{"formula": "rhombohedral Al2Ga2InAs5", "sg": "R3m", "case": "(11-20) surface plane, 8.1 Å film", "xc": "PBEsol", "ionization potential [eV]": 5.1}
{"formula": "rhombohedral Pt2Ti2GeSi", "sg": "R3m", "case": "(11-20) surface plane, 8.3 Å film", "xc": "PW91", "ionization potential [eV]": 4.2}
{"formula": "rhombohedral NaBiS2 (sodium bismuth disulfide)", "sg": "R-3m", "case": "(11-20) surface plane, 4.0 Å film", "xc": "PBEsol", "ionization potential [eV]": 4.9}
{"formula": "orthorhombic BaH2 (barium dihydride)", "sg": "Pnma", "case": "(001) surface plane, 7.8 Å film", "xc": "PBEsol", "ionization potential [eV]": 3.7}
{"formula": "trigonal BGaAlSb3", "sg": "P3m1", "case": "(11-20) surface plane, 4.1 Å film", "xc": "PBEsol", "ionization potential [eV]": 5.1}
{"formula": "MgV2O6", "sg": "C2/m", "case": "(110) surface, 12.7 Å film", "xc": "PBE+U", "ionization potential [eV]": 7.1}
{"formula": "m-hafnium dioxide", "case": "(010) surface plane, 7.8 Å film", "xc": "PBEsol", "ionization potential [eV]": 3.7}
{"formula": "Sb2STe2", "sg": "R3m", "case": "sheet, 2 layers", "xc": "HSE06", "remark": "doubtful", "ionization potential [eV]": 4.4}
{"formula": "Au2O3", "sg": "Fdd2", "case": "(010) surface, 9.6 Å film", "xc": "HSE06@PBE", "ionization potential [eV]": 7.5}
{"formula": "3R-WS2", "sg": "R3m", "case": "sheet, 3 layers", "xc": "r2SCAN+D3(BJ)", "remark": "doubtful", "ionization potential [eV]": 5.4, "experimental value": "WS2 (R3m): ionisation energy = 5.74 eV (film, 1 layer)"}
{"formula": "α-quartz silicon dioxide", "case": "(0001) surface plane, 7.3 Å film", "xc": "HSE06@PBE", "ionization potential [eV]": 9.8, "experimental value": "SiO2 (amorphous): ionisation energy = 9.4 eV"}
{"formula": "GaGeTe (gallium germanium telluride)", "case": "neutral Te vacancy (V(Te)) in a sheet, 24-atom cell", "xc": "LDA", "remark": "doubtful", "ionization potential [eV]": 4.9}
{"formula": "trigonal ordered In0.5Al0.5Sb", "sg": "P3m1", "case": "(11-20) surface plane, 9.1 Å film", "xc": "HSE06", "ionization potential [eV]": 5.3}
{"formula": "trigonal MgAl2H8 (magnesium tetrahydroaluminate)", "sg": "P-3m1", "case": "two-dimensional crystal, 1 layer", "xc": "LDA", "ionization potential [eV]": 7.7}
{"formula": "cubic RbBr (rubidium bromide)", "sg": "Pm-3m", "case": "(110) surface plane, 16.8 Å film", "xc": "HSE06@PBE", "ionization potential [eV]": 6.0}
{"formula": "AlAs (aluminium arsenide)", "case": "(110) surface plane, 6.1 Å film", "xc": "LDA", "ionization potential [eV]": 5.5, "experimental value": "AlAs (F-43m): ionisation energy = 6 eV"}